Task: estimate the LAK result for Ru3Ni (space group Pmm2).
Answer: density of states within about 0.2 eV of the Fermi energy 1.041 states/eV per atom and mean Fermi velocity ⟨vF⟩ 3.462 10⁵ m/s

Q: What does HSE06+D3(BJ) give for C₅H₁₂N₂S (space group P2₁/c) (at 1 GPa) (remark: doubtful)?
A: The electron effective mass is 3.11 mₑ.

Task: estimate the r²SCAN result for Al₂InGa₅As₇Sb (space group Pm) (+1% axial strain in the [001] direction) (remark: doubtful: the gap is so narrow that the bands may be crossed or inverted).
Answer: calculated minimum direct band gap 0.016 eV

Measurements on SnS (Pnma) find a volume of 24.19 Å³/atom (diffraction).
Q: What does optB88-vdW give for SnS (space group Imm2)?
A: The volume is 25.7 Å3/atom.

Q: What does r²SCAN-L give for the Pt-Cu compound Pt₄Cu₃ (space group R3)?
A: The density of states within about 0.2 eV of the Fermi energy is 0.798 states/eV per atom.

Task: estimate the GGA-PBEsol result for the copper zinc oxide CuZn₄O₅ (space group Immm).
Answer: density of states within about 0.2 eV of the Fermi energy 0.255 states/eV per atom, spin polarization P close to the Fermi level -57.66 % and largest atomic spin magnetic moment 0.557 Bohr magnetons

Task: estimate the r²SCAN+D3(BJ) result for Mo2V2STe7 (space group P3m1) (+0.5% uniaxial strain along [0001]).
Answer: density of states within about 0.4 eV of the Fermi energy 0.319 states/eV per atom, spin polarization P close to the Fermi level 19.70 % and largest atomic spin magnetic moment 1.197 Bohr magnetons

When unstrained MnFeCoGa (F-43m) is measured, the saturation moment per atom is 0.8 μB (5 K, SQUID magnetometry).
Q: What does LAK give for quaternary Heusler MnFeCoGa ((001) biaxial strain, ε = +1.5%)?
A: The net magnetic moment μ is 1.81 μB per atom.

Q: What does LDA give for the strontium calcium arsenide SrCa₂As₂ (space group P-3m1)?
A: The hole effective mass mh* harmonically averaged over directions is 0.499 mₑ.

When SiAs (C2/m) is measured, the band gap is 1.45 eV (powder, diffuse reflectance).
Task: estimate the HSE06+D3(BJ) result for silicon arsenide (SiAs) (space group R3m).
Answer: calculated electronic band gap 0.43 eV

Q: What does r²SCAN give for the Co-Pt-Pd-Ni compound CoPtPdNi (space group P2/m)?
A: The ⟨d⟩ from the Co site to its 12 NNs is 2.659 Å.

Task: estimate the HSE result for the Sc-Pd-Cu compound Sc₂PdCu (space group P4/mmm).
Answer: calculated electronic band gap 0.00 eV